Calculated properties

| formula | symmetry | case | measured | theory | remark | result |
|---|---|---|---|---|---|---|
| Sr2Sc2O5 | P4/mmm | -3% uniaxial strain along [100] | - | DFT-LDA | doubtful | direction-averaged hole mass mh (harmonic mean) 1.164 mₑ |
| YScCu2O4 | P-3m1 | (0001)-plane biaxial strain: -2.4% | - | r²SCAN | doubtful | direction-averaged hole mass mh (harmonic mean) 1.621 mₑ |
| Hf5In2N3 | R-3m | - | - | r²SCAN | - | V/N 15.6 Å3/atom |
| GeBi2Se2Te2 | R-3m | - | - | DFT-LDA | - | V/N 27.2 Å3/atom |
| HSbSe2 | C2/m | - | - | r²SCAN+D3(BJ) | - | direction-averaged hole mass mh (harmonic mean) 0.734 mₑ; median optical transition energy 3.720 eV |
| VPd2Cu | Fmmm | - | - | MACE-MPA-0 (machine-learned potential) | - | formation energy -0.19 eV per atom |
| ordered Zr0.5Ti0.5N | C2/m | - | - | GGA-PBEsol | - | average DOS within approximately ±0.4 eV of the Fermi level 0.385 states/eV per atom; energy per atom referenced to the C2 atomic arrangement -12.78 meV/atom |
| Ti2NbMoSe8 | Cm | - | - | HSE | doubtful: it includes the strain energy of another functional's geometry | formation energy -0.96 eV per atom |
| Hg2NI | P63/mmc | - | a = 6.73, c = 11.45 Å (diffraction) | HSE | - | density 7.905 g/cm³; mean nearest-neighbor separation 2.423 angstrom; unit-cell parameter a 6.790 angstrom; lattice constant c 11.41 angstrom; avg. 1NN shell distance (I site) 3.540 angstrom |
| BeZnPb2As4 | Ama2 | - | - | PET-MAD-S 1.6 (machine-learned potential) | - | vt (polycrystal) 2.228 km/s; Debye temperature from elastic constants 252.0 K |
| AsOF | P21 | (010)-plane biaxial strain: +0.5% | - | DFT-LDA | - | calculated bandgap energy 3.67 eV |
| CdClI | Cm | ordered, space group Cm, 50% unlike pairs | - | HSE06+D3 | - | V/N 31.3 Å3/atom |